Measurements on AlN (F-43m) find a smallest direct gap of 5.93 eV (film, spectroscopic ellipsometry). When the B1 AlN (1 1 0) surface (7.2 Å thick layer) is calculated with HSEsol, the computed smallest direct gap is 1.911 eV.
When cubic SiSn (space group F-43m) is calculated with r2SCAN, the bulk modulus is 64 GPa.
We ran PBEsol on the monoclinic Ge2STe (0 1 0) surface (space group Cm) (6.0 Å thick layer) and found that its ionization potential is 4.81 eV.
When a neutral N interstitial in rock-salt InN (space group Fm-3m) (32-atom cell, N-rich) is calculated with PBE (remark: doubtful: it includes the strain energy of another functional's geometry), the formation energy is 3.43 eV.
We ran PBEsol on trigonal TiSi3C4 (space group P3m1) (remark: without LO-TO splitting) and found that its highest zone-center phonon frequency is 857 cm⁻¹.
When SiO2 (amorphous) is measured, the electron affinity is 0.9 eV (300 K, approximate). We ran PBE on the (0 0 1) surface of low cristobalite (SiO2) (7.1 Å thick layer) and found that its electron affinity is 4.51 eV.
When a 2D sheet of hexagonal MoSTe (space group P63mc) (1-layer slab) is calculated with LDA (remark: doubtful), the electron affinity is 3.56 eV.
When the (100) surface of MoSi2-type Zr2Pd (space group I4/mmm) (8.3 Å film) is calculated with PBEsol, the mean distance to the nearest neighbour is 2.792 Å, the distance between the film's outermost nuclei is 6.446 Å and the shortest distance between two atoms is 2.750 Å.
We ran PBE+D3(BJ) on a sheet of rhombohedral Bi2Se3 (space group R-3m) (3 layers) and found that its mean distance to the nearest neighbour is 2.904 Å, its height between the outermost atoms is 26.03 Å and its mean spacing of the layers is 9.508 Å.
When neutral interstitial strontium (Sr(i)) in orthorhombic BaSrHf2O6 (space group Cmmm) (30 atoms per supercell, pure elements as reference) is calculated with r2SCAN (remark: doubtful), the formation energy is 6.83 eV.
When a 2D sheet of tetragonal FeSe (space group P4/nmm) (3L) is calculated with PBE (remark: doubtful), the density of states within about 0.2 eV of the Fermi level is 0.745 states/eV per atom.
When the FeB-type TiSi (1 0 0) surface (6.5 Å thick layer) is calculated with vdW-DF-C09, the work function is 2.83 eV.
When manganese at the hafnium position (Mn(Hf)) (site 2 of 2) in monoclinic Hf4TiC5 (space group C2/m) (1 of 12 replaced) is calculated with r2SCAN, the lattice constant a is 5.589 Å, the lattice constant b is 3.227 Å, the lattice constant c is 13.26 Å, the mean distance from the doped site to its 6 nearest neighbours is 2.237 Å and the change in volume per atom is -1.640 %.
When trigonal In3NPSb (space group P3m1) is calculated with WC, the density of states within about 0.4 eV of the Fermi level is 0.209 states/eV per atom.
We ran PBE+D3(BJ) on a sheet of WMo3SeTe7 (space group Pm) (1 layer) and found that its cleavage energy is 0.58 J/m².
We ran PBE on the (001) surface of MnS2 (space group Pa-3) (5.4 Å film) and found that its largest spin moment on one atom is 3.254 μB.
We ran PET-MAD-S 1.6 (machine-learned potential) on rhombohedral GeSi9 (space group R3m) and found that its bulk modulus is 86 GPa.
When the (101) surface of RuNi (space group P4/mmm) (6.4 Å film) is calculated with PBEsol, the work function is 5.15 eV.
When monoclinic InAlSbP (space group Cm) is calculated with PBEsol+D3(BJ) (remark: doubtful: it includes the strain energy of another functional's geometry), the energy of mixing from InAlSb2 and InAlP2 in the R3m structure is 19.06 meV/atom.
When zinc at the aluminum position (Zn(Al)) in tetragonal Ga3AlSb2As2 (space group P-4m2) (1 of 4 replaced) is calculated with PBEsol, the computed widest gap near the Fermi level is 0.242 eV and the computed gap between filled and empty levels is 0.000 eV.
We ran HSE06+D3(BJ) on trigonal SrCeO3 (space group P3m1) and found that its computed widest gap near the Fermi level is 3.473 eV and its computed gap between filled and empty levels is 3.473 eV.
Measurements on CePtSi2 (Cmcm) find an ordered moment of 0.45 μB (CeNiGe2-type orthorhombic, powder, for Ce, 0.3 K, neutron diffraction). When orthorhombic CePtSi2 (space group Cmcm) is calculated with PBE, the spin polarisation near the Fermi level is 49.11 % and the largest spin moment on one atom is 0.348 μB.
We ran PBEsol on the tetragonal WPt (1 1 0) surface (space group P4/mmm) (11.6 Å thick layer) and found that its work function is 4.78 eV.
We ran r2SCAN on Ta substituting for Zr (site 1 of 2) in HfZr3O8 (space group I-42m) (1 in 12) and found that its substitution energy is 3.42 eV.
When the tetragonal CaCo2As2 (1 0 1) surface (space group I4/mmm) (7.4 Å thick layer) is calculated with PBEsol, the mean distance to the nearest neighbour is 2.372 Å, the distance between the film's outermost nuclei is 6.479 Å and the shortest distance between two atoms is 2.203 Å.
We ran PBE on bismuth at the lead position (Bi(Pb)) in tetragonal PbTiO3 (space group P4mm) (dopant: Bi, 12.5%) (remark: doubtful) and found that its net spin moment of the cell is 0.000 μB and its largest spin moment on one atom is 0.000 μB.
When W2MoS4Se2 (space group Cm) is calculated with PBE+D3(BJ), the mean spacing of the layers is 6.132 Å.
Experimentally, Ag (Fm-3m) has a mean surface energy of 1.14 J/m² (crystal-vapour). We ran CHGNet 0.3.0 (machine-learned potential) on the rhombohedral Ag (11-20) surface (space group R-3m) (4.3 Å thick layer) and found that its surface energy is 0.64 J/m².
We ran LDA on tantalum at the hafnium position (Ta(Hf)) (site 1 of 2) in tetragonal Hf3ZrO8 (space group P-4m2) (dopant: Ta, 16.7%) (remark: doubtful: the moment doesn't fit the electron count, so bands are partly filled on this k-mesh) and found that its net spin moment of the cell is 0.879 μB and its largest spin moment on one atom is 0.609 μB.
We ran vdW-DF-C09 on a neutral germanium vacancy (V(Ge)) (site 2 of 2) in monoclinic Zr3Ge3N8 (space group C2) (28-site supercell) and found that its computed widest gap near the Fermi level is 0.876 eV and its computed gap between filled and empty levels is 0.389 eV.
We ran LAK on W4MoC5 (space group Cm) and found that its density of states within about 0.4 eV of the Fermi level is 0.149 states/eV per atom.
In experiments on bulk CuInSe2 (I-42d), the band gap is 1.03 eV. We ran PBEsol on the chalcopyrite CuInSe2 (1 1 0) surface (10.2 Å thick layer) and found that its computed band gap is 0.53 eV.